Computed values

crystal & symmetry & system & experimental value & theory & remark & result \\
\hline
Ag3P11 & Cm & at 1.5 GPa & Ag3P11 (Cm) at ambient pressure: volume 20.31 Å³/atom (diffraction) & GGA-PBEsol & - & volume 19.4 Å³/atom \\
Pb$_5$Ge$_4$Si$_7$ & Pm, no. 6 & +5.4% shear strain between [010] and [001] & - & HSE & - & calculated band gap 0.00 eV \\
Ga$_5$P$_2$AsSb$_2$ & I-4m2, no. 119 & - & - & PET-OMAD-S+D3(BJ) (machine-learned potential) & - & bulk modulus 68 GPa \\
SnPbS$_3$ & Cmcm, no. 63 & - & - & GGA-PBEsol & - & mean electron effective mass 0.79 m_e \\
PdCuFe$_2$Te$_8$ & C2/m, no. 12 & - & - & DFT-LDA & - & density of states within about 0.4 eV of the Fermi level 0.753 states/eV per atom; spin polarisation near the Fermi level -5.84 %; largest spin moment on one atom 0.147 μB \\
Mg$_2$SiO$_4$ & P-3m1, no. 164 & -0.75% uniaxial strain along [1-100] & unstrained Mg2SiO4 (Pnma): optical gap 8.4 eV (optical absorption and reflectivity) & HSE12s & - & calculated smallest direct gap 7.093 eV; median energy of the optical transitions 14.85 eV \\
AlRu$_7$ & Fm-3m, no. 225 & +4.5% shear strain between [110] and [001] & - & GFN1-xTB (tight binding) & - & energy relative to the unstrained cell 14.50 meV/atom; shear stress 7.632 GPa \\
Ca$_4$Sb$_2$S & I4/mmm, no. 139 & - & - & GGA-PBEsol & - & mean electron effective mass 0.29 m_e \\
Mg$_2$Pb$_3$GeSn$_2$S$_8$ & C2/m, no. 12 & - & - & HSE & - & volume 23.1 Å³/atom \\
Ti$_6$CO$_2$ & P-31m, no. 162 & - & - & PBEsol+DMFT & - & calculated band gap 0.00 eV \\
RhSnTe & P21/c & +3% biaxial strain in the (010) plane & - & r2SCANh & - & calculated band gap 0.71 eV \\
β-V$_2$Mg$_2$O$_7$ & - & +0.5% uniaxial strain along [010] & - & r²SCAN & doubtful & hole mass (harmonic mean over directions) 2.585 m_e \\
MnTaMoIr & P-43m & - & - & PET-OMat-S (machine-learned potential) & - & bulk modulus 226 GPa \\
NiCoCaSi$_2$ & P4$_2$/mmc, no. 131 & - & - & GGA-PBEsol & - & volume 14.7 Å³/atom \\
GaMn$_4$C$_2$As & P-6m2, no. 187 & - & - & MACE-MPA-0 (machine-learned potential) & - & lowest optical phonon at the zone centre (negative if imaginary) 41.12 cm⁻¹ \\
SnCdMg$_3$O$_6$ & R3m, no. 160 & - & - & MS-B86bl & doubtful: it includes the strain energy of another functional's geometry & formation energy -1.69 eV/atom \\
SbF$_3$ & P6$_3$/mmc, no. 194 & - & - & AM05 & - & mean electron effective mass 4.09 m_e \\
Bi$_4$Sb$_2$S$_9$ & Cm, no. 8 & - & - & HSE06+D3(BJ) & - & calculated band gap 1.08 eV \\
BiLuO$_3$ & R3c, no. 161 & - & - & r²SCAN & - & formation energy -2.53 eV/atom \\
Ta$_5$Sc & C2/m, no. 12 & - & - & HSE & - & density of states within about 0.2 eV of the Fermi level 0.955 states/eV per atom \\
ZnCd$_3$Mg$_2$S$_6$ & P2/m, no. 10 & - & - & r²SCAN & - & calculated band gap 0.75 eV \\
Ga$_2$CdAu$_2$La & P-3m1, no. 164 & -1.5% uniaxial strain along [0001] & - & r²SCAN & - & lattice constant a 4.489 Å; lattice constant c 7.207 Å; density 10.36 g/cm³; mean distance to the nearest neighbour 2.771 Å; shortest distance from La to its first shell of neighbours 3.270 Å; longest distance from La to its first shell of neighbours 3.604 Å \\
Ga$_2$PtLa & Cmmm, no. 65 & - & - & GGA-PBEsol & - & calculated band gap 0.00 eV \\
YIr2In & P63/mmc & +3% uniaxial strain along [1-100] & - & PET-MAD-S 1.6 (machine-learned potential) & - & energy relative to the unstrained cell 5.961 meV/atom; uniaxial stress, positive in tension 3.217 GPa \\
N & C2/m, no. 12 & at 2 GPa & - & rev-vdW-DF2 & - & volume 16.0 Å³/atom \\
Pd2NiSiGe2 & P-4m2 & - & - & SG4 & - & volume 14.4 Å³/atom \\
C$_{10}$H$_8$BrN$_3$O$_2$ & P2$_1$/m, no. 11 & -1% biaxial strain in the (001) plane & - & vdW-DF-cx & doubtful & mean electron effective mass 8.55 m_e \\
AlHg$_2$LiSe$_4$ & I-4, no. 82 & - & - & r2SCAN+D3(BJ) & - & hole mass (harmonic mean over directions) 0.398 m_e \\
ZrNAt & Pmmn & - & - & vdW-DF2 & - & formation energy -1.50 eV/atom \\
PtPd$_2$C$_2$ & C2, no. 5 & - & - & HSE & - & volume 12.3 Å³/atom \\
CClAs & I4mm, no. 107 & - & - & MACE-MPA-0+D3(BJ) (machine-learned potential) & - & elastic constant C11 10.35 GPa; elastic constant C12 8.81 GPa; elastic constant C13 4.89 GPa; elastic constant C33 41.28 GPa; elastic constant C44 -1.33 GPa \\
CuRuO$_3$ & R-3, no. 148 & - & - & r²SCAN & doubtful: a missing or small moment may come from starting with too little spin, or none & density of states within about 0.2 eV of the Fermi level 0.681 states/eV per atom \\